Calculated properties

PBE run on NiAs-type nickel antimonide finished: formation energy = -0.27 eV atom⁻¹; vs experiment: formation enthalpy -70.61 kJ/mol (powder, 298 K, high-temperature direct synthesis calorimetry)
PBE run on Tb4V2C in Fd-3m finished: formation energy = 0.23 eV atom⁻¹
PBE run on TiNbO4 in Imm2 finished: formation energy = -2.77 eV atom⁻¹
r²SCAN run on MnSbSe2I in C2/m, spins ferromagnetic finished: formation energy = -0.64 eV atom⁻¹
r²SCAN run on ordered Ge0.5Si0.5O2 in #4 (remark: doubtful: it includes the strain energy of another functional's geometry) finished: formation energy = -2.38 eV atom⁻¹
LDA run on Sc2AgCu in #99 finished: formation energy = -0.15 eV atom⁻¹
SCAN run on ordered NiGe0.25Si0.75 in #146 (remark: doubtful: it includes the strain energy of another functional's geometry) finished: formation energy = -0.35 eV atom⁻¹
PET-OMAD-S (machine-learned potential) run on Mg3Hg2ZnS6 in P3m1 finished: formation energy = -0.90 eV atom⁻¹